compound & symmetry & case & method & remark & result & experiment \\
\hline
orthorhombic Cu4In4Se7S & Imm2 & -1.2% uniaxial deformation along [010] & r²SCAN & - & longest In bond length in the first coordination shell 2.616 Å; mean transverse strain ε_trans 0.384 % & - \\
LaZr2Pd2 & I4/mmm & - & BEEF-vdW & - & formation enthalpy -0.4 eV per atom & - \\
rhombohedral MgIn4Sb4S & R3m & - & r²SCAN & - & volume per atom 33 Å^3/atom & - \\
tetragonal Sc5SnTe4 & I4/m & - & PET-OMat-S (machine-learned potential) & without LO-TO splitting & ω_max(Γ) 208 cm^-1 & - \\
tetragonal MgRh4CoGa2 & P4/mmm & under +1.2% shear between [001] and [110] & MACE-MPA-0 (machine-learned potential) & - & strain energy 0.635 meV atom⁻¹; shear stress σ_s 1.214 GPa & - \\
monoclinic As2InSe4Cl & C2/m & - & PET-OMat-S (machine-learned potential) & - & volume per atom 26 Å^3/atom & - \\
orthorhombic GaAl5As6 & Pmm2 & (001) plane strained biaxially by +2.4%, remaining dimensions unchanged & HSE06@PBE & - & theoretical lowest direct band-gap energy E_dir 1.958 eV & - \\
monoclinic CaRuCuSi2 & C2 & - & PBEsol & - & formation enthalpy -0.6 eV per atom & - \\
monoclinic NiPd2CuSn4 & C2/m & -2.4% uniaxial deformation along [001] & PBEsol & - & average DOS within approximately ±0.2 eV of the Fermi level 0.468 states/eV per atom; strain energy 2.263 meV atom⁻¹; tension-positive uniaxial stress -1.546 GPa & - \\
MgLa2CrO6 & R-3 & - & AM05 & - & average DOS within approximately ±0.2 eV of the Fermi level 0.527 states/eV per atom; spin polarization P close to the Fermi level 100 %; highest spin moment of any atom 1.786 Bohr magnetons & - \\
trigonal SnSeO & P31 & - & LDA & - & reciprocal of the direction-averaged inverse hole effective mass 1.263 m_e & - \\
tetragonal Cr2Au3Cu & P4/mmm & - & PET-OMat-S (machine-learned potential) & not the ground state & c44 61.76 GPa; Poisson's ratio ν_H in the Hill approximation 0.397 & - \\
orthorhombic CH4N2O & P21212 & under 1 GPa & r2SCAN+D3(BJ) & - & CBM effective mass 1.72 m_e & - \\
orthorhombic Sr3SiO & Imma & - & GLLB-SC & - & theoretical E_g 1.0 eV & Sr3SiO (Pnma): optical gap 0.84 eV (from a Tauc plot for a direct gap, at room temperature, by diffuse reflectance, on a pressed powder) \\
trigonal PtSSe & P3m1 & +3% biaxial strain parallel to (0001) & rev-vdW-DF2 & - & theoretical E_g 0.0 eV & - \\
cubic LaCu3O4 & Pm-3n & - & MACE-MPA-0 (machine-learned potential) & - & volume per atom 12 Å^3/atom & - \\
La2CoNiCu2Si4 & P4mm & +1.5% biaxial strain in the (110) plane & PBEsol+DMFT & - & theoretical E_g 0.0 eV & - \\
rhombohedral Ti3V3Ir2 & R32 & - & HISS & - & volume per atom 14 Å^3/atom & - \\
rhombohedral BaPdCl6 & R-3m & - & rev-vdW-DF2 & - & volume per atom 25 Å^3/atom & - \\
Ti4Co3Ni & Amm2 & - & r²SCAN & - & formation enthalpy -0.3 eV per atom & - \\
hexagonal LiTlO & P63mc & - & MVS & - & reciprocal of the direction-averaged inverse hole effective mass 0.771 m_e & - \\
Cu4Ag2Al9 & C2 & - & PBEsol & - & volume per atom 15 Å^3/atom & - \\
Fe3Ir & P63/mmc & +1.5% biaxial strain in the (0001) plane & r²SCAN & doubtful & strain energy 10.11 meV atom⁻¹ & - \\
rhombohedral TiAlBr6 & R-3 & - & PET-OMat-S (machine-learned potential) & - & c44 27.68 GPa; Poisson's ratio ν_H in the Hill approximation 0.178; polycrystalline longitudinal elastic wave velocity v_l 3.621 km s⁻¹; shear sound speed (polycrystalline) 2.267 km s⁻¹; θ_D from the mean sound velocity 248.1 K & - \\